- rutile IrO2, under uniaxial strain of -2% in the [100] direction: hybrid DFT (HSE06) (remark: without LO-TO splitting) highest zone-center phonon frequency 777 cm-1; vs experiment: unstrained IrO2 (rutile, P42/mnm): highest zone-centre phonon 752 cm⁻¹ (A1g, highest of Raman-active modes only, Raman scattering)
- AuBrCl (space group P21/m): HSE03 computed band gap 0.00 eV
- ZnAl2Se2S2 (space group P2): LDA+U (remark: doubtful) hole mass (harmonic mean over directions) 0.473 m_e
- CoN (space group F-43m): DFT (r2SCAN) density of states within about 0.2 eV of the Fermi level 0.720 states/eV per atom, mean Fermi velocity 4.978 10⁵ m/s
- BaO2PdSeSr (space group I4/mmm): MACE-MPA-0 (machine-learned potential) shear modulus (Hill average) 21.17 GPa, Young's modulus (Hill average) 56.45 GPa, elastic constant C11 121.9 GPa, elastic constant C12 61.91 GPa, elastic constant C13 30.42 GPa, elastic constant C33 62.56 GPa
- In7P4Sb3 (space group R3m): DFT (PBEsol) (remark: without LO-TO splitting) highest zone-center phonon frequency 310 cm-1
- C4Si3Ti (space group Amm2): DFT (r2SCAN) volume 11.0 Å³/atom
- Al5Cu4Rh (space group P4/m): DFT-LDA formation energy -0.41 eV/atom
- AgAl4ScSe8 (space group R3m): SCAN+rVV10 hole mass (harmonic mean over directions) 0.451 m_e, energy of mixing from Sc5AgSe8 and Al5AgSe8 in the F-43m structure 14.65 meV/atom
- InNaTe2 (space group P-4m2): hybrid DFT (HSE06) computed smallest direct gap 1.463 eV
- Br3CsRb2 (space group P-3m1): hybrid DFT (HSE06) computed band gap 5.40 eV
- orthorhombic Cu2GeSe3: r2SCAN+D3(BJ) density of states within about 0.2 eV of the Fermi level 0.126 states/eV per atom
- CuNi2Y3 (space group P4/mmm): DFT (r2SCAN) volume 19.7 Å³/atom
- PPt5Sc (space group P4/mmm): optB88-vdW formation energy -0.83 eV/atom
- Ag2Zn (space group I4/mmm), -1.2% (100) biaxial strain: WC computed band gap 0.00 eV
- AgCuSe4SiZn (space group I-4), -1% (100) biaxial strain: DFT (r2SCAN) computed smallest direct gap 0.696 eV
- BrNaO2Sr2 (space group R-3m): SevenNet-l3i5 (machine-learned potential) formation energy -2.18 eV/atom
- Li2NiO2 (space group P-3m1): WC volume 8.4 Å³/atom; vs experiment: Li2NiO2 (Immm): volume 9.39 Å³/atom (diffraction)
- S5SeTeZn7 (space group Cm): hybrid DFT (HSE06) volume 21.5 Å³/atom
- LiNbRhTl (space group F-43m): DFT-LDA volume 15.4 Å³/atom
- C3FLiO9Y2 (space group P-6m2): RS-DDH computed band gap 7.62 eV
- Nb2RuTi2 (space group R-3m): SCAN (remark: doubtful: it includes the strain energy of another functional's geometry) formation energy -0.26 eV/atom
- scheelite SrWO4 (space group I41/a): HISS computed smallest direct gap 6.859 eV
- MgZnO2 (space group P-3m1), +1% uniaxial strain along [0001]: r2SCAN+D3(BJ) computed band gap 2.54 eV; vs experiment: Mg0.5Zn0.5O (alloy): band gap 4.5 eV (film)
- BaCuGa3 (space group I4mm): PET-OMat-S (machine-learned potential) volume 22.0 Å³/atom
- CaGeS2 (space group Pm): DD-PBE0 computed smallest direct gap 1.013 eV
- Hg3S4Zn (space group I-42m): PET-MAD-S 1.6 (machine-learned potential) (remark: without LO-TO splitting) highest zone-center phonon frequency 291 cm-1
- Bi2CaZr (space group R-3m), under uniaxial strain of +1.2% in the [1-100] direction: DFT (PBEsol) lowest optical phonon at the zone centre (negative if imaginary) 86.37 cm⁻¹
- Ag4BrCl3 (space group Amm2): mBEEF volume 30.5 Å³/atom
- AlHSe (space group P1): MACE-MPA-0+D3(BJ) (machine-learned potential) (remark: without LO-TO splitting) highest zone-center phonon frequency 4107 cm-1
- O6Ru2Sr (space group P-31m), +1.6% (10-10) biaxial strain: PET-MAD-S 1.6 (machine-learned potential) (remark: without LO-TO splitting) highest zone-center phonon frequency 643 cm-1; vs experiment: unstrained O6Ru2Sr (layered hexagonal, Ru honeycomb, P-31m): highest zone-centre phonon 632.5 cm⁻¹ (powder, 300 K, polarized Raman)
- BaO6SW (space group P3): hybrid DFT (HSE06) lowest optical phonon at the zone centre (negative if imaginary) 44.25 cm⁻¹